First-principles data

Calculations on CuGaGeP3 (space group P4/nmm, no. 129) with r2SCAN+rVV10 yield a ρ_calc of 5.11 g/cm^3, a decomposition energy (negative if stable) of 319 meV per atom, a cohesive energy of the solid of 3.60 eV/atom and a density of states at the Fermi level of 0.19 per eV per atom. Calculations on SrCdAlF7 (space group P2/c) with r2SCAN yield a net magnetic moment μ of 0.0 μB/atom. Calculations on CsGe (space group I41/acd, no. 142) with HSE06 yield a theoretical smallest direct gap of 1.50 eV and a theoretical band gap with SOC of 1.50 eV. With r2SCAN, we obtain for the (100) surface of As4Fe4Nb4Ta (space group I4/m, no. 87) a γ_surf of 1.6 J m⁻². With the learned potential PET-OMATPES, at its own relaxed structure and not DFT's, we obtain for Cu2Ni2O5 (space group P-1, no. 2) a volume after relaxation with a machine learning potential of 9.93 Å3/atom, a MLFF-predicted E_form after MLFF relaxation of -0.857 eV/atom and a MLIP energy above competing phases (MLIP-relaxed structures) of 88 meV per atom. With r2SCAN+rVV10, we obtain for As4HfNi4 (space group Pm, no. 6) a ρ_calc of 9.08 g/cm^3, a decomposition energy (negative if stable) of 106 meV per atom, a cohesive energy of the solid of 4.71 eV/atom and a density of states at the Fermi level of 0.54 per eV per atom. Calculations on O5PtScTm (space group Cm, no. 8) with r2SCAN yield a ρ_calc of 8.48 g/cm^3 and a decomposition energy (negative if stable) of 101 meV per atom. As measured, CaO3Ti (Pnma) has a volume of 11.18 Å³/atom (298 K, diffraction). Calculations on cubic perovskite CaO3Ti with r2SCAN yield a volume per atom of 11 Å3/atom. Calculations on FO2V (space group P1, no. 1) with r2SCAN yield a heat of formation of -2.6 eV/atom. Calculations on FePdPt (space group P4mm) with r2SCAN yield a theoretical energy gap of 0.0 eV. With r2SCANh, we obtain for MnO3Sr2 (space group Pca21, no. 29) a theoretical energy gap of 2.3 eV. With r2SCAN, we obtain for BaPbZr2O6 (space group Pmc21) a ρ_calc of 6.99 g/cm^3, a decomposition energy (negative if stable) of 23 meV per atom and a cohesive energy of the solid of 6.48 eV/atom. Calculations on the (10-12) surface of BrCMgSc (space group P63mc, no. 186) with r2SCAN (remark: may be polar) yield a γ_surf of 1.1 J m⁻². As measured, AgBr (Fm-3m) has a bulk modulus of 40.6 GPa. Calculations on zinc blende AgBr with r2SCAN yield an incompressibility of 32 GPa. With r2SCAN, we obtain for Ta5C3 (space group P2/m) a ρ_calc of 14.84 g/cm^3, a decomposition energy (negative if stable) of 9 meV per atom, a cohesive energy of the solid of 8.52 eV/atom and a density of states at the Fermi level of 0.23 per eV per atom. With r2SCAN+rVV10, we obtain for VSCl (space group P21/m) a heat of formation of -1.4 eV/atom. With the RPA on a reaction (on r2SCAN's orbitals, with some energies from r2SCAN), we obtain for H6IrNaY (space group F-43m, no. 216) (remark: from its rivals) an average energy to remove all H2 in the random phase approximation of 0.83 eV per molecule. Calculations on GeS7Sb2 (space group P21, no. 4) with r2SCAN+rVV10 yield a ρ_calc of 3.43 g/cm^3, a decomposition energy (negative if stable) of 47 meV per atom and a cohesive energy of the solid of 3.35 eV/atom. Calculations on Be2Cu2HgO6 (space group P1, no. 1) with r2SCAN+rVV10 yield a ρ_calc of 6.78 g/cm^3 and a cohesive energy of the solid of 4.44 eV/atom. With r2SCAN, we obtain for the (0001) surface of Bi2CdInSr (space group R-3m, no. 166) a γ_surf of 0.4 J m⁻². With r2SCAN, we obtain for InO5SiTb (space group C2/c, no. 15) a ρ_calc of 6.42 g/cm^3 and a decomposition energy (negative if stable) of 70 meV per atom. In experiments on BaAl2O(BO3)2 (R32), the optical gap is 6.19 eV. With HSE06, we obtain for BaAl2O(BO3)2 (space group R32) a theoretical energy gap of 6.4 eV. With r2SCAN+U, we obtain for Ru2VO4F2 (space group P21/c) a heat of formation of -1.8 eV/atom. Calculations on O7PdTa2 (space group Cmmm, no. 65) with r2SCAN+rVV10 yield a heat of formation of -2.1 eV/atom.